compound; space group; system; measured; theory; remark; IP [eV]
AlIn5As6; P31m, No. 157; (10-10) surface, film thickness 12.7 Å; -; r²SCAN; -; 5.22
ZrSe2; P-6m2, No. 187; ultrathin sheet, 3 layers thick; ZrSe2 (P-3m1): ionisation energy = 6.12 eV (single crystal, (001) face, photoemission); r2SCAN+D3(BJ); doubtful; 5.88